Calculations on Mo4Se5Te3 in P3m1, #156 with SCAN yield a computed smallest direct gap of 0.911 eV.
Calculations on Pb4S2SeTe in Pm, #6 (+0.75% (100) biaxial strain) with GGA-PBE yield a computed smallest direct gap of 0.479 eV.
Calculations on zirconium(IV) selenide in P2_1/c, #14 with GLLB-SC yield a computed smallest direct gap of 1.229 eV. As measured, ZrSe2 (P-3m1) has a smallest direct gap of 1.61 eV.
With HSE06+D3(BJ), we obtain for CdHgZnSe3 in P3m1 a computed smallest direct gap of 0.780 eV.
With PW91, we obtain for GeFCl in P4/nmm, #129 a computed smallest direct gap of 2.826 eV.
With HSE06@PBE, we obtain for SnMg2GeO6 in R3, #146 ([0001], [11-20] shear strain component = +2.25%) a computed smallest direct gap of 4.721 eV.
Calculations on tetragonal PbTiO3 in P4mm (+0.5% uniaxial strain along [001]) with LAK yield a computed smallest direct gap of 2.870 eV.
Calculations on GeSi5 in C2/m, #12 (uniaxial strain ε = -3% along [010]) with r2SCAN0 yield a computed smallest direct gap of 1.750 eV.
Calculations on TiZr2HfO8 in C222, #21 (+3.6% (001) biaxial strain) with HSEsol yield a computed smallest direct gap of 4.615 eV.
With DFT-LDA, we obtain for β-SnSe in Cmcm (remark: doubtful: the gap is so narrow that the bands may be crossed or inverted) a computed smallest direct gap of 0.499 eV. Experimentally, SnSe (Pnma) has a smallest direct gap of 1.3 eV.
Calculations on Rb5Cl4I in P4/mmm, #123 (in the Cs5Cl4I lattice) with HSE03 yield a computed smallest direct gap of 4.232 eV.
With PBE+SOC, we obtain for Ga3BAs4 in P-43m a computed smallest direct gap of 0.435 eV.
With r²SCAN, we obtain for Hf3S4Se2 in P-3m1, #164 a computed smallest direct gap of 1.230 eV.
Calculations on ZnMg3F8 in C2/m, #12 with WC yield a computed smallest direct gap of 5.864 eV.
Calculations on TiZrBa2O6 in P4/mmm, #123 (-1% (100) biaxial strain) with GGA-PBEsol yield a computed smallest direct gap of 2.364 eV.
With HSE, we obtain for Al2InN3 in P3m1, #156 a computed smallest direct gap of 2.211 eV.